LaAuPdGe2 (space group I-4m2) / PBEsol+SOC / calculated band gap 0.00 eV
GeSiTi2Zr2 (space group P4mm) / HSE06 hybrid DFT / calculated band gap 0.00 eV
hexagonal LiO (space group P63/mmc), +4.5% shear strain between [0001] and [11-20] / DFT (PBEsol) / strain energy per atom 1.901 meV atom⁻¹ / τ 1.695 GPa
Hf3SSe3Te2 (space group P1) / HSEsol / calculated band gap 0.71 eV
Mg2S2SeZn (space group Cmc21) / r2SCAN meta-GGA / static dielectric constant 7.2
chalcopyrite CuGaS2 (space group I-42d) / DFT (PBEsol) / calculated minimum direct band gap 0.802 eV [measured: band gap = 2.4 eV]
RhVZr2 (space group P4/mmm) / optPBE-vdW (remark: without LO-TO splitting) / maximum zone-center phonon frequency (no LO-TO splitting) 235 cm-1
CdI2-type hafnium(IV) sulfide / HSE06+D3 / cell parameter a 3.616 Å / cell parameter along the c axis 6.023 Å / ρ 5.907 g/cc / average nearest-neighbor distance 2.532 Å / shortest bond length from S to its first coordination sphere 2.532 Å / d_max from S to its first coordination shell 2.532 Å [measured: a = 3.64, c = 5.84 Å (hexagonal), density = 6.03 g/cm³]
zirconium trialuminide (space group P4/mmm), in the Mg3Zr lattice / WC / calculated band gap 0.00 eV [measured: unstrained Al3Zr (tetragonal, I4/mmm): band gap = 0 eV (a metal, no gap)]
Br4Cl2K2Ti (space group I4/mmm) / optB88-vdW / formation enthalpy -1.93 eV per atom
rocksalt gallium monotelluride (space group Fm-3m) / DFT-LDA / electronic density of states near the Fermi level (within about 0.2 eV) 0.373 states/eV per atom / mean Fermi velocity ⟨vF⟩ 12.11 10⁵ m/s
CsCuC2 (space group P4/mmm) / HSE06 hybrid DFT (remark: without LO-TO splitting) / maximum zone-center phonon frequency (no LO-TO splitting) 2030 cm-1 [measured: CsCuC2 (P42/mmc): highest zone-centre phonon = 1945 cm⁻¹ (powder, Raman)]
SnPb2CGe2 (space group I-4m2), +3.6% shear strain between [001] and [110] / r2SCAN meta-GGA / min. optical phonon freq. at Γ (imag. as negative) 39.85 cm-1
AlC4TaTi6 (space group P-6m2) / DFT-LDA (remark: doubtful: it includes the strain energy of another functional's geometry) / formation enthalpy -0.72 eV per atom
BiNbO4 (space group C2), on the lattice of BiVO4 / DD-r2SCANH / onset energy of strong light absorption (abs. coeff. 10/μm) 6.442 eV / reflectivity at 589 nm 12.23 % / refractive index at 589 nm 2.076 / extinction coefficient at 589 nm 0.000 / refractive index at 193 nm 3.064 / extinction coefficient at 193 nm 0.123
MoS6SnW (space group Cm) / r2SCAN+rVV10 / cell parameter a 15.88 Å / cell parameter along the b axis 3.295 Å / cell parameter along the c axis 7.214 Å / ρ 5.510 g/cc / average nearest-neighbor distance 2.435 Å / conventional unit cell angle β 109.4 degrees
face-centered cubic platinum / r2SCAN meta-GGA / volume per atom 15.3 Å3/atom [measured: volume = 15.09 Å³/atom (diffraction)]
HgPb4S5 (space group I4) / r2SCAN meta-GGA / volume per atom 25.8 Å3/atom
indium orthoniobate (space group Pnc2) / RPA@r2SCAN / formation enthalpy -2.42 eV per atom
HfV5Sn2 (space group P-4m2) / r2SCAN+SOC / electronic density of states near the Fermi level (within about 0.2 eV) 1.167 states/eV per atom
Pb4PdPt (space group P4/mmm) / SOGGA / min. optical phonon freq. at Γ (imag. as negative) 42.77 cm-1
ZnWN2 (space group P63/mmc), -2.25% biaxial strain in the (10-10) plane / PBEsol on HSE06 bands with spin–orbit coupling / mean mobility of electrons over crystal directions at 300 K 117.6 cm2/V·s / average electron mobility in the strained plane at 300 K 126.8 cm2/V·s / electron mobility perpendicular to the strained plane at 300 K 99.08 cm2/V·s / Tr(μh)/3 at T = 300 K 94.01 cm2/V·s / average hole drift mobility in the plane of strain at 300 K 85.11 cm2/V·s / μp normal to the strained plane at 300 K 111.8 cm2/V·s
HfO8SiSn2 (space group Cmm2) / DFT (PBEsol) / volume per atom 11.1 Å3/atom
dhcp palladium / r2SCAN meta-GGA / calculated band gap 0.00 eV [measured: Pd (phase not stated): band gap = 0 eV (a metal, no gap)]
Ca4PAsI2 (space group P2/m) / HISS+SOC (remark: doubtful) / CBM effective mass 0.42 m_e
In4N3Sb (space group Pm-3m) / SCAN+rVV10 / volume per atom 17.1 Å3/atom
Ir5Pt3 (space group P4/mmm), under an applied pressure of 2.5 GPa / r2SCAN meta-GGA / volume strain εV -0.742 %
BGa3P3Sb (space group P3m1) / DFT (PBEsol) / formation enthalpy -0.04 eV per atom
MgAgAs-type ErPdSb / r2SCAN+SOC / net spin moment 0.95 Bohr magnetons per atom
Hg2In3Na3Te8 (space group P-4) / HSE06 hybrid DFT (remark: without LO-TO splitting) / maximum zone-center phonon frequency (no LO-TO splitting) 178 cm-1
NbO8Sc2Ta (space group P2) / DFT (PBEsol) / min. optical phonon freq. at Γ (imag. as negative) 125.0 cm-1 / ε∞ (isotropic average) 5.289 / long-wavelength index of refraction (isotropic average) 2.300
HfV2S4Se2 (space group P-3m1) / HSE06+D3(BJ) / volume per atom 19.1 Å3/atom